Calculations on 1T-PtS2 [P-3m1, trigonal] (biaxial ε∥ = +1%, (10-10) plane) with DFT-LDA yield an average volume per atom of 16.8 A^3/atom. As measured, unstrained PtS2 (P-3m1) has a volume of 18.26 Å³/atom (diffraction).
With DFT (PBEsol), we obtain for Y3Co2Sn3 [C2/m] (-1.5% biaxial strain in the (001) plane) an average volume per atom of 21.1 A^3/atom.
Calculations on ordered Sb2S1.5SeTe0.5 [P3m1, trigonal] (+1.5% [1-100] uniaxial strain) with rev-vdW-DF2 yield an average volume per atom of 27.4 A^3/atom.
Calculations on SnCd3Se4 (tin cadmium selenide) [I4/mmm, tetragonal] (biaxial ε∥ = -1%, (001) plane) with SOGGA11 yield an average volume per atom of 23.3 A^3/atom.
Calculations on ordered Mg0.25Cd0.25Hg0.5Se [Pmm2, orthorhombic] with HSE06 hybrid DFT yield an average volume per atom of 28.6 A^3/atom.
With DFT (PBEsol), we obtain for ordered Sr0.75Ca0.25Ag2 [C2, monoclinic] an average volume per atom of 24.0 A^3/atom.
Calculations on TiHf2S5Se [Cm] with rev-vdW-DF2 yield an average volume per atom of 21.4 A^3/atom.
With DFT (PBEsol), we obtain for Sr2AuAsO6 [C2/m, monoclinic] (biaxial ε∥ = +1.5%, (010) plane) an average volume per atom of 13.4 A^3/atom.
Calculations on SbP5 [Cm, monoclinic] (biaxial ε∥ = -1.5%, (001) plane) with rev-vdW-DF2 yield an average volume per atom of 19.7 A^3/atom.
With DFT (PBEsol), we obtain for InScBi intermetallic [P4/nmm, tetragonal] an average volume per atom of 25.9 A^3/atom.
Calculations on MnCo3Al2Ga2 intermetallic [P4/mmm, tetragonal] (P4/mmm ordering, 25% unlike pairs) with DFT (PBEsol) yield an average volume per atom of 11.7 A^3/atom.
Calculations on Ba3Sc2Bi4 intermetallic [C2/m, monoclinic] (biaxial ε∥ = -0.75%, (100) plane) with DFT (PBEsol) yield an average volume per atom of 37.2 A^3/atom.